{"formula": "WTiRu₂C₄", "sg": "No. 25", "xc": "SevenNet-0 (machine-learned potential)", "V/N [Å³ per atom]": 10.0}
{"formula": "MgSrAu₂Zn₂", "sg": "No. 164", "xc": "revTPSS", "density of states N(E) averaged over approximately EF ± 0.2 eV [states/eV per atom]": 0.399}
{"formula": "NiAu₂", "sg": "No. 139", "xc": "BEEF-vdW", "wavenumber of the lowest-lying optical phonon at the Brillouin zone centre (negative if imaginary) [1/cm]": 80.27}
{"formula": "TaNbPd₂", "sg": "No. 123", "xc": "DFT (PBEsol)", "ρ(300 K) [uOhm cm]": 14.0}
{"formula": "Ba₂Ag₈ZnHg", "sg": "No. 187", "xc": "PET-MAD-S 1.6 (machine-learned potential)", "elastic constant C44 [GPa]": 21.92, "Poisson's ratio (Hill)": 0.343, "polycrystalline longitudinal elastic wave velocity vl [km/s]": 3.104, "transverse sound velocity vt of the polycrystalline aggregate [km/s]": 1.517, "ΘD (elastic) [K]": 178.6}
{"formula": "Al₃PAs₂", "sg": "No. 119", "case": "under an applied pressure of 1 GPa", "xc": "DFT-LDA", "calculated minimum direct band gap [eV]": 1.750}
{"formula": "Sc₂TaNbGe₂", "sg": "No. 115", "xc": "HSE06 hybrid DFT", "V/N [Å³ per atom]": 18.9}
{"formula": "AuCu", "sg": "No. 221", "xc": "HSE06 hybrid DFT", "V/N [Å³ per atom]": 14.8, "observed": "AuCu (P4/mmm): volume = 14.39 Å³/atom (diffraction)"}